stishovite (silicon dioxide) in P4_2/mnm, #136 by HSE06@PBE => calculated bandgap 7.64 eV; vs lab value: optical gap 8.75 eV (single crystal, 290 K, optical absorption threshold)
W2MoTe2SSe3, two-dimensional structure by SCAN => calculated bandgap 1.44 eV
Cd2SeTe in R-3m, #166, +2.4% uniaxial deformation along [0001] by PET-OMAD-S (machine-learned potential) => average volume per atom 24.8 Å^3/atom
TiMoS3 in P21/m, -0.75% biaxial strain in the (001) plane by PBEsol => electronic DOS in a window of about ±0.2 eV centered on the Fermi energy 0.331 states/eV per atom, strain-induced change in total energy 1.277 meV atom⁻¹, average in-plane stress (σxx + σyy)/2 (tensile > 0) -1.549 GPa
NaLaZr2O6 in I-42m, #121, +2% equibiaxial strain in (001), other strain components zero by PBE => strain-induced change in total energy 10.34 meV atom⁻¹, average in-plane stress (σxx + σyy)/2 (tensile > 0) 6.019 GPa
RhCo2Ni in Pmm2, #25, -2.4% uniaxial deformation along [010] by PBEsol => net magnetic moment μ 1.21 μ_B/atom
Ru2SbS in Pmm2 by SevenNet-0 (machine-learned potential) (remark: doubtful: it relaxed to a cell whose proportions differ from the given one's by over 8%) => average volume per atom 16.6 Å^3/atom
Cd6Se5Te in R3, #146 by PET-OMAD-S (machine-learned potential) => single-crystal elastic constant C44 12.20 GPa, Voigt-Reuss-Hill Poisson ratio ν_VRH 0.369, longitudinal sound velocity vl (polycrystalline) 3.430 km s⁻¹, S-wave velocity of the polycrystalline material 1.563 km s⁻¹, Debye temperature from elastic constants 170.5 K